Simulation summary

HSE06 predicts that In6GaAsP2Sb4 (space group No. 8) has a computed energy band gap of 0.26 eV.

PBEsol predicts that a slab model of the (100) surface of YRh2B2C (approximately 8 Å thick, with Cu on the outermost Rh sites) has a mean NN distance of 1.846 Å, a distance between the outermost atomic planes of 5.745 Å and a distance from a substituted site to the nearest host atom in the film of 2.124 Å.

r2SCAN+SOC gives Ti5In (10-10) (space group No. 189) (17.5 Å thick film) an E_vac − E_F of 3.08 eV.

BEEF-vdW predicts that germanium on the aluminum site in LaAg3Al (space group No. 107) (site fraction 1/5) has an average DOS within approximately ±0.4 eV of the Fermi level of 0.673 states/eV per atom.

HSE06+D3(BJ) predicts that V2Sn3Se10 (space group C2/m) has a largest local magnetic moment (spin contribution) of 1.768 μB.

PBEsol predicts that TaPt8 (space group No. 139) has an average DOS within approximately ±0.2 eV of the Fermi level of 0.855 states/eV per atom.

SevenNet-0 (machine-learned potential) gives ZrNiAuAl (space group P-3m1) an E_f of -0.60 eV/atom.

HSE06 gives Zn substituting for Ti (11-fold site) in Ti (space group P6/mmm) (1 in 36) an average DOS within approximately ±0.4 eV of the Fermi level of 0.619 states/eV per atom.

r²SCAN gives a neutral As vacancy in Y2CuZnAs2O2 (space group P-4m2) (32-atom cell, from the pure elements) an E_form of 1.59 eV.

PBEsol gives a slab model of the (010) surface of Au3In5Sn (≈14-Å-thick layer, film plane {110} in the underlying cubic frame, outermost In exchanged for Al) an E_vac − E_F of 4.43 eV.

LDA gives zinc on the aluminum site (site 5 of 5) in Ni2Al9 (space group No. 14) (site fraction 1/36) an average DOS within approximately ±0.4 eV of the Fermi level of 0.322 states/eV per atom.

PBEsol gives orthorhombic perovskite YGaO3 (100) (8.3 Å thick film) a surface energy of 1.35 J/m^2.

HSE06+D3(BJ) gives germanium on the bismuth site (site 3 of 4) in bismuth monobromide (space group No. 2) (site fraction 1/16) (remark: doubtful: it includes the strain energy of another functional's geometry) an energy of substitution of 1.21 eV.

PBEsol gives Ta4VMo (space group No. 123) an average DOS within approximately ±0.2 eV of the Fermi level of 1.179 states/eV per atom, a polycrystalline shear modulus in the Voigt-Reuss-Hill approximation of 69.59 GPa, an isotropic Young's modulus in the Voigt–Reuss–Hill (VRH) scheme of 188.7 GPa, an elastic tensor component C11 of 349.8 GPa, an elastic tensor component C12 of 146.1 GPa and an elastic tensor component C13 of 161.8 GPa.

Experimentally, YCuO2 (P63/mmc) has a = 3.522, c = 11.42 Å (powder). HSE06 gives hexagonal delafossite YCuO2 a unit-cell edge length a of 3.527 Å, a lattice constant c of 11.38 Å, a mass density of 4.996 g cm⁻³, a mean NN distance of 1.934 Å and a shortest interatomic distance of 1.819 Å.

r²SCAN gives germanium on the indium site in L12 Pt3In (site fraction 1/8) a unit-cell edge length a of 4.004 Å, an average distance from the dopant site to its 12 nearest neighbors of 2.800 Å and a lattice volume change on a per-atom basis of -0.788 %.

rVV10 predicts that an isolated sheet of PtInF6 (space group No. 12) (1L) (remark: doubtful: the average over energy may be far from the value at the Fermi level itself, and can even change the other way) has an average DOS within approximately ±0.2 eV of the Fermi level of 0.614 states/eV per atom.

r2SCAN+SOC gives Li substituting for Pd in Sc4RhPd2In (space group R-3m) (1 in 8) an average DOS within approximately ±0.4 eV of the Fermi level of 0.593 states/eV per atom.

LDA predicts that I substituting for Se (site 2 of 5) in Ti2Sn3Se10 (space group P-1) (1 in 20) has an average DOS within approximately ±0.4 eV of the Fermi level of 0.356 states/eV per atom.

EV93 predicts that Sc2SbSe (10-10) (space group No. 166) (10.2 Å thick film) has an E_vac − E_F of 3.34 eV.

HSE06 predicts that a (001) film of Ba4PbAt4 (about 11 Å thick (on the ordered crystal's own axes), with Cl for the outermost At) has a computed minimum direct band gap of 0.984 eV.

HSE06 gives HfNbCoSi2 (010) (space group No. 12) (3.8 Å thick film) (remark: doubtful: it includes the strain energy of another functional's geometry) a surface energy of 2.64 J/m^2.

r2SCAN+D3(BJ)-ATM gives a neutral copper self-interstitial in La3CuAl3Si2 (space group No. 157) (27-atom simulation cell) an average DOS within approximately ±0.4 eV of the Fermi level of 0.379 states/eV per atom.

HSE06 predicts that a neutral vacancy on the platinum sublattice in Ti2IrPtCu2Al2 (space group No. 115) (32-atom cell, μ_i = μ_i(pure element)) (remark: doubtful: it includes the strain energy of another functional's geometry) has an E_form of 4.01 eV.